Computed values

| Crystal | Space group | Method | Volume by a learned potential, on a structure that it relaxed and DFT didn't [Å³ per atom] | Formation energy by a learned potential, on a structure that it relaxed and DFT didn't [eV per atom] | Energy above rivals by a learned potential, on a structure that it relaxed and DFT didn't [meV per atom] | expt. |
|---|---|---|---|---|---|---|
| trigonal MgCuBeP$_{2}$ | #156 | a learned potential, on a structure that the potential relaxed and DFT didn't | 14.92 | -0.362 | 129 | - |
| Ba2Ge | P4/nmm | a learned potential, on a structure that the potential relaxed and DFT didn't | 39.15 | -0.506 | 78 | Ba2Ge (Pnma): volume 38.42 Å³/atom (diffraction) |
| Ca2MgMoN4 | P3121 | a learned potential, on a structure that the potential relaxed and DFT didn't | 15.05 | -0.936 | 26 | - |
| Cs2AuF | R-3m | a learned potential, on a structure that the potential relaxed and DFT didn't | 34.48 | -1.459 | 71 | - |
| cubic Sc$_{2}$RuSi | #225 | a learned potential, on a structure that the potential relaxed and DFT didn't | 16.69 | -0.596 | 179 | - |
| rhombohedral CsSn$_{2}$B$_{3}$O$_{9}$ | #167 | a learned potential, on a structure that the potential relaxed and DFT didn't | 13.20 | -2.292 | 139 | - |
| orthorhombic Cs$_{3}$Pt$_{2}$Ge$_{2}$H | #63 | a learned potential, on a structure that the potential relaxed and DFT didn't | 33.40 | -0.260 | 64 | - |
| monoclinic Cs$_{2}$LiAuI$_{4}$ | #8 | a learned potential, on a structure that the potential relaxed and DFT didn't | 39.16 | -1.203 | 68 | - |
| monoclinic ZrNb$_{5}$As$_{3}$Se$_{11}$ | #8 | a learned potential, on a structure that the potential relaxed and DFT didn't | 18.99 | -0.885 | 51 | - |
| tetragonal AgPrI$_{4}$ | #88 | a learned potential, on a structure that the potential relaxed and DFT didn't | 36.00 | -1.157 | 47 | - |
| rhombohedral K$_{2}$Pt$_{3}$Pb | #166 | a learned potential, on a structure that the potential relaxed and DFT didn't | 26.46 | 0.056 | 227 | - |
| tetragonal Ca$_{2}$NiSi$_{2}$O$_{7}$ | #113 | a learned potential, on a structure that the potential relaxed and DFT didn't | 12.66 | -2.989 | 65 | - |
| trigonal Ni$_{4}$Be$_{3}$Si$_{3}$ | #164 | a learned potential, on a structure that the potential relaxed and DFT didn't | 10.95 | -0.441 | -2 | - |
| tetragonal LaCuN$_{2}$ | #123 | a learned potential, on a structure that the potential relaxed and DFT didn't | 13.53 | -0.301 | 433 | - |
| NaInTa2O6 | Imma | a learned potential, on a structure that the potential relaxed and DFT didn't | 14.32 | -2.621 | 98 | - |
| tetragonal BaCa$_{3}$TiN$_{4}$ | #88 | a learned potential, on a structure that the potential relaxed and DFT didn't | 17.52 | -1.151 | -4 | - |
| orthorhombic HfGaSi | #63 | a learned potential, on a structure that the potential relaxed and DFT didn't | 16.87 | -0.546 | 41 | - |
| orthorhombic LiNiRuGe | #62 | a learned potential, on a structure that the potential relaxed and DFT didn't | 11.85 | -0.301 | 14 | - |
| CaAlAs | Cmcm | a learned potential, on a structure that the potential relaxed and DFT didn't | 21.19 | -0.723 | 223 | - |
| tetragonal CsPt$_{2}$P$_{2}$ | #139 | a learned potential, on a structure that the potential relaxed and DFT didn't | 23.32 | -0.427 | 160 | - |
| Y2ZrH9 | R-3m | a learned potential, on a structure that the potential relaxed and DFT didn't | 8.51 | -0.447 | 161 | - |
| orthorhombic K$_{4}$MgMoN$_{4}$ | #23 | a learned potential, on a structure that the potential relaxed and DFT didn't | 18.37 | -0.361 | 40 | - |
| tetragonal YNb$_{2}$H$_{3}$ | #129 | a learned potential, on a structure that the potential relaxed and DFT didn't | 11.95 | -0.413 | 70 | - |
| orthorhombic PdBe$_{4}$Zn | #51 | a learned potential, on a structure that the potential relaxed and DFT didn't | 9.77 | -0.279 | 43 | - |
| LiHgZn | Pnma | a learned potential, on a structure that the potential relaxed and DFT didn't | 16.48 | -0.248 | 30 | - |
| tetragonal KTlSe | #129 | a learned potential, on a structure that the potential relaxed and DFT didn't | 31.86 | -0.736 | 86 | - |
| orthorhombic IrCuB | #43 | a learned potential, on a structure that the potential relaxed and DFT didn't | 11.61 | -0.149 | -25 | volume 11.74 Å³/atom (diffraction) |
| Os2Ir3PtBe3 | I4mm | a learned potential, on a structure that the potential relaxed and DFT didn't | 11.83 | -0.397 | 48 | - |
| orthorhombic NaMgBi | #36 | a learned potential, on a structure that the potential relaxed and DFT didn't | 27.15 | -0.466 | 40 | - |
| cubic Be$_{4}$S$_{3}$O$_{13}$ | #219 | a learned potential, on a structure that the potential relaxed and DFT didn't | 14.51 | -2.174 | 43 | - |
| monoclinic RuPd$_{6}$Pt$_{9}$P$_{2}$ | #12 | a learned potential, on a structure that the potential relaxed and DFT didn't | 14.49 | -0.186 | 52 | - |
| NaZr2H6 | P-3m1 | a learned potential, on a structure that the potential relaxed and DFT didn't | 9.40 | -0.299 | 164 | - |